First-principles data

| formula | space group | system | functional | remark | result | observed |
|---|---|---|---|---|---|---|
| Ba2PdO3 | Immm | - | WC | - | calculated band gap 0.00 eV | - |
| N2 Ta1 V1 | P-6m2 | - | PBE | - | volume 9.9 Å³/atom | - |
| Ge1 In2 Mg1 N4 | I-4 | - | PBEsol | without LO-TO splitting | highest zone-center phonon frequency 676 cm-1 | - |
| B1 C1 Li1 Ni1 | P4/nmm | - | MACE-MPA-0 (machine-learned potential) | without LO-TO splitting | highest zone-center phonon frequency 1070 cm-1 | - |
| hexagonal zinc telluride | P6₃mc | - | PBEsol | - | density 5.732 g/cm³; mean distance to the nearest neighbour 2.627 Å; lattice constant a 4.280 Å; lattice constant c 7.046 Å; mean distance from the Zn site to its 4 nearest neighbours 2.628 Å | a = 4.31, c = 7.09 Å (wurtzite, 298 K); ZnTe (F-43m): density = 5.72 g/cm³ |
| tiemannite (mercury(II) selenide) | - | at 2 GPa | PBEsol | - | bulk modulus 61 GPa | HgSe (F-43m) at ambient pressure: bulk modulus = 50 GPa |
| Li1 Pd2 Sn1 | Fm-3m | - | PBEsol | - | bulk modulus 126 GPa | - |
| ordered W₀.₂₅Mo₀.₇₅ | P4/mmm | - | PBEsol | - | phonon-limited resistivity at 300 K 6.2 μΩ cm | - |
| Ge2 Si2 Ta1 Ti1 | F222 | - | r2SCAN | - | longitudinal speed of sound in a polycrystal 6.260 km/s; transverse speed of sound in a polycrystal 3.839 km/s; elastic Debye temperature 511.0 K | - |
| cadmium metaarsenate (CdAs₂O₆) | P-31m | - | PET-OMat-S (machine-learned potential) | without LO-TO splitting | highest zone-center phonon frequency 705 cm-1 | - |
| MgCdS2 | P3m1 | +3% uniaxial strain along [0001], other dimensions held | GLLB-SC | - | calculated band gap 3.55 eV | - |
| WC-type vanadium(III) nitride | - | - | PBEsol | - | volume 8.3 Å³/atom | VN (Fm-3m): volume = 8.82 Å³/atom (293 K, diffraction) |
| B11 TiAg | P4/nmm | - | SCAN | - | density of states within about 0.2 eV of the Fermi level 0.381 states/eV per atom; mean Fermi velocity 4.714 10⁵ m/s | - |
| Cd2SSe | P3m1 | - | PBEsol | without LO-TO splitting | highest zone-center phonon frequency 263 cm-1 | - |
| beta-lithium aluminide | Fd-3m | -2% biaxial strain in the (001) plane | PBEsol | doubtful | phonon-limited resistivity at 300 K 30.5 μΩ cm | unstrained LiAl (NaTl type, Fd-3m): resistivity = 10 μΩ cm (approximate value) |
| dipotassium telluride (K₂Te) | Fm-3m | - | optB88-vdW | without LO-TO splitting | highest zone-center phonon frequency 112 cm-1 | - |
| Al5 Cu1 | P2/m | on the lattice of AgAl5 | PBEsol | - | density of states within about 0.2 eV of the Fermi level 0.386 states/eV per atom; Drude plasma energy (mean over directions) 9.319 eV; resistivity times mean free path, ρλ (mean over directions) 7.062 10⁻¹⁶ Ω m² | - |
| PtCuAl3 | P3m1 | - | PBEsol | - | density of states within about 0.2 eV of the Fermi level 0.201 states/eV per atom; shear modulus (Hill average) 74.89 GPa; Young's modulus (Hill average) 189.7 GPa; elastic constant C11 220.5 GPa; elastic constant C12 92.64 GPa; elastic constant C13 71.79 GPa | - |
| rocksalt scandium(III) nitride | Fm-3m | - | PBEsol | - | volume 11.1 Å³/atom | volume = 10.94 Å³/atom (diffraction) |
| nickel monoaluminide (NiAl) | P-6m2 | on the lattice of AgAl | PBEsol | - | calculated band gap 0.00 eV | unstrained NiAl (CsCl structure, Pm-3m): band gap = 0 eV (metallic, no gap) |
| niobium monoarsenide (NbAs) | I4₁md | - | PET-OMAD-S (machine-learned potential) | - | shear modulus (Hill average) 75.47 GPa; Young's modulus (Hill average) 194.8 GPa; elastic constant C11 242.3 GPa; elastic constant C12 146.3 GPa; elastic constant C13 110.3 GPa; elastic constant C33 195.9 GPa | - |
| As1 B3 N2 | I-4m2 | - | PET-MAD-S 1.6+D3(BJ) (machine-learned potential) | - | volume 8.0 Å³/atom | - |
| Ta1 W7 | Im-3m | - | r2SCAN | - | volume 16.1 Å³/atom | - |
| K1 La1 O2 | R-3m | - | PET-OMAD-S (machine-learned potential) | without LO-TO splitting | highest zone-center phonon frequency 400 cm-1 | - |
| epsilon-cobalt monosilicide | - | at 1.5 GPa | PBEsol | - | lattice constant a 4.377 Å; density 6.891 g/cm³; mean distance to the nearest neighbour 2.293 Å; shortest distance from Co to its first shell of neighbours 2.293 Å; longest distance from Co to its first shell of neighbours 2.693 Å; change in volume -0.603 % | CoSi (B20, P213) at ambient pressure: a = 4.444 Å; CoSi (P213) at ambient pressure: density = 6.58 g/cm³ |
| In2 N4 Sc1 Y1 | R-3m | - | PBEsol | - | lowest optical phonon at the zone centre (negative if imaginary) 85.75 cm⁻¹; mean electronic relative permittivity 9.032; mean linear thermal expansion coefficient at 300 K 9.555 10⁻⁶/K; thermal expansion coefficient across the c axis at 300 K 9.248 10⁻⁶/K; thermal expansion coefficient along the c axis at 300 K 10.17 10⁻⁶/K; mean Grüneisen parameter at 300 K 1.943 | - |
| tetragonal LaC2 | I4/mmm | - | RPBE | - | density of states within about 0.2 eV of the Fermi level 0.344 states/eV per atom; mean Fermi velocity 7.029 10⁵ m/s | - |
| N1 Ta1 V1 | P3m1 | - | rev-vdW-DF2 | - | density of states within about 0.2 eV of the Fermi level 0.462 states/eV per atom; mean Fermi velocity 4.723 10⁵ m/s | - |
| Br1 K1 O3 | R3m | +3.6% biaxial strain in the (0001) plane, other dimensions held | r2SCAN | - | calculated band gap 4.33 eV | - |
| ordered KI₀.₂₅Cl₀.₇₅ | Pm-3m | - | PBEsol | - | longitudinal speed of sound in a polycrystal 3.393 km/s; transverse speed of sound in a polycrystal 1.892 km/s; elastic Debye temperature 193.0 K | - |
| NaCl-type caesium fluoride | - | -1% biaxial strain in the (001) plane | r2SCAN | - | volume 26.8 Å³/atom | unstrained CsF (Fm-3m): volume = 27.11 Å³/atom (diffraction) |
| rocksalt potassium fluoride | - | - | PET-OMat-S (machine-learned potential) | - | volume 19.9 Å³/atom | volume = 19.11 Å³/atom (diffraction) |